trigonal AuAgF₆ in P312, No. 149
functional: PBEsol
remark: doubtful
mean electronic relative permittivity: 12.71
long-wavelength refractive index (mean over directions): 3.564

hexagonal HfAu₂Al in P6₃/mmc, No. 194
functional: PET-OMat-S (machine-learned potential)
bulk modulus: 138 GPa

monoclinic K₂ThGeSeS₃ in Pm, No. 6
functional: r2SCAN
density: 4.193 g/cm³
mean distance to the nearest neighbour: 2.857 Å
lattice constant a: 7.160 Å
lattice constant b: 4.202 Å
lattice constant c: 7.716 Å
β of the conventional cell: 107.8 °

tetragonal TiNiSi in P4/nmm, No. 129
functional: SCAN
formation energy: -0.81 eV per atom

tetragonal Pt₂CuIn in I4/mmm, No. 139
functional: PET-OMAD-S (machine-learned potential)
volume: 15.2 Å³ per atom

tetragonal Y₂RuSi in P4/mmm, No. 123
functional: PBEsol
density of states within about 0.2 eV of the Fermi level: 0.444 states/eV per atom
mean Fermi velocity: 5.460 10⁵ m/s
shear modulus (Hill average): 40.93 GPa
Young's modulus (Hill average): 108.1 GPa
elastic constant C11: 157.1 GPa
elastic constant C12: 84.72 GPa

tetragonal PtRhB₂ in I-4m2, No. 119
functional: OFR2
formation energy: -0.10 eV per atom

orthorhombic HfTaNi₄Si₄ in Cmmm, No. 65, under an applied pressure of 15 GPa
functional: PBEsol
calculated band gap: 0.00 eV

L12 CrPt3 in Pm-3m
functional: SevenNet-l3i5 (machine-learned potential)
lowest optical phonon at the zone centre (negative if imaginary): 117.2 cm⁻¹

orthorhombic nickel germanide in Pnma, No. 62
functional: HSE12s
density of states within about 0.2 eV of the Fermi level: 0.184 states/eV per atom

orthorhombic Ca₅TeSe₄ in Immm, No. 71, under an applied pressure of 1 GPa
functional: TPSSh
calculated band gap: 2.37 eV

tetragonal MoRu₃Al₂ in P4/mmm, No. 123
functional: LDA
density of states within about 0.2 eV of the Fermi level: 0.648 states/eV per atom

MgHgTe2 in P-4m2, -0.5% biaxial strain in the (001) plane
functional: HSE06
volume: 34.4 Å³ per atom

MgZn3Se4 in Amm2
functional: PBEsol
volume: 24.5 Å³ per atom

orthorhombic Ca₂HgF₆ in Immm, No. 71
functional: AM05
remark: doubtful: it includes the strain energy of another functional's geometry
formation energy: -3.03 eV per atom

hexagonal CaZnSi in P6₃/mmc, No. 194
functional: r2SCAN
remark: without LO-TO splitting
highest zone-center phonon: 324 cm⁻¹

tetragonal LaSc₄ in I4/mmm, No. 139, uniaxially strained by -1.2% along [001]
functional: M11-L
density of states within about 0.2 eV of the Fermi level: 1.706 states/eV per atom

monoclinic Hf₂ZrIr₆Pt₃ in C2/m, No. 12
functional: SCAN+rVV10
calculated band gap: 0.00 eV

cubic IrSn₂ in Fm-3m, No. 225
functional: r2SCAN
density of states within about 0.2 eV of the Fermi level: 0.402 states/eV per atom
mean Fermi velocity: 8.115 10⁵ m/s

PbMgSSe in P-4m2
functional: r2SCAN
hole mass (harmonic mean over directions): 0.527 m_e

MgHf2Pd3 in P4/mmm
functional: PET-OMat-S (machine-learned potential)
bulk modulus: 100 GPa

orthorhombic CaPd₂Al in Pmmn, No. 59
functional: r2SCAN+rVV10
remark: doubtful
density of states within about 0.2 eV of the Fermi level: 0.341 states/eV per atom

2H-tungsten disulfide in P6₃/mmc, No. 194, uniaxially strained by +3% along [11-20]
functional: GFN1-xTB (tight binding)
remark: doubtful: it relaxed to a cell whose proportions differ from the given one's by over 8%
energy relative to the unstrained cell: 8.532 meV/atom
uniaxial stress, positive in tension: 5.141 GPa

orthorhombic cobalt monoboride in Cmcm, No. 63
functional: PET-OMat-S (machine-learned potential)
volume: 7.8 Å³ per atom
lab value: CoB (Pnma): volume = 7.86 Å³/atom (diffraction)

rhombohedral Sr₃CuAg₂As₃ in R32, No. 155, -3% biaxial strain parallel to (10-10)
functional: PBEsol+D3(BJ)
calculated band gap: 0.00 eV

cubic SrMgGa₂ in Fm-3m, No. 225
functional: LDA
volume: 21.9 Å³ per atom

monoclinic ZrSe₂I₂ in C2/m, No. 12
functional: MACE-MPA-0+D3(BJ) (machine-learned potential)
lowest optical phonon at the zone centre (negative if imaginary): 45.87 cm⁻¹

hexagonal KLaO₂ in P6₃/mmc, No. 194
functional: LDA
static dielectric constant: 16.4

cubic SrPbAlNbO₆ in F-43m, No. 216
functional: PBEsol
formation energy: -2.68 eV per atom

MoGeAs in P4/nmm
functional: PBEsol
volume: 15.9 Å³ per atom

vacancy-ordered double perovskite Cs2HfBr6 in Fm-3m
functional: HISS
remark: without LO-TO splitting
highest zone-center phonon: 204 cm⁻¹

triclinic Sn₅PbSi₄Ge₂ in P1, No. 1
functional: MACE-MPA-0 (machine-learned potential)
shear modulus (Hill average): 19.66 GPa
Young's modulus (Hill average): 52.40 GPa
highest zone-centre vibration of the computed cell: 295.8 cm⁻¹
energy of mixing from Sn3Si2Ge and Pb3Si2Ge in the Imm2 structure: 7.565 meV/atom
Poisson's ratio (Hill average): 0.333
longitudinal speed of sound in a polycrystal: 3.880 km/s